Benchmark for tetragonal Na3PS4 (P-421c)

### Highest zone-center phonon (calculated without LO-TO splitting)
| source | value | notes |
|---|---|---|
| HSE | 576 cm⁻¹ | calculated |
| PBE0 | 578 cm⁻¹ | calculated |
| r2SCAN+D3 | 565 cm⁻¹ | calculated |
| PET-MAD, harmonic, on a structure that the potential relaxed and DFT didn't | 546 cm⁻¹ | calculated |
| rVV10 | 524 cm⁻¹ | calculated |
| r²SCAN | 560 cm⁻¹ | calculated |
| GGA-PBEsol | 551 cm⁻¹ | calculated |
| PBEsol, harmonic, on the crystal relaxed again in that | 551 cm⁻¹ | calculated |
| LAK | 568 cm⁻¹ | calculated |
| DFT-LDA | 556 cm⁻¹ | calculated |
| RPBE | 533 cm⁻¹ | calculated |
| r2SCAN0 | 586 cm⁻¹ | calculated |
| revPBE+D3 | 554 cm⁻¹ | calculated |
| GGA-PBE | 540 cm⁻¹ | calculated |
| experiment | 570 cm⁻¹ | powder, 100 K, Raman |

### Lattice constant c
| source | value | notes |
|---|---|---|
| PBE0 | 7.114 Å | calculated |
| GGA-PBE | 7.15 Å | calculated |
| PBE+D3 | 6.956 Å | calculated |
| MS2 | 7.063 Å | calculated |
| revTPSS | 7.109 Å | calculated |
| LAK | 7.107 Å | calculated |
| DFT-LDA | 6.891 Å | calculated |
| optB88-vdW | 7.069 Å | calculated |
| OFR2 | 7.013 Å | calculated |
| r2SCAN+D3 | 7.02 Å | calculated |
| HSE | 7.118 Å | calculated |
| GGA-PBEsol | 7.018 Å | calculated |
| r²SCAN | 7.114 Å | calculated |
| rVV10 | 7.073 Å | calculated |
| experiment | 7.083 Å | 300 K, diffraction |
| experiment | 7.088 Å | tetragonal, powder XRD |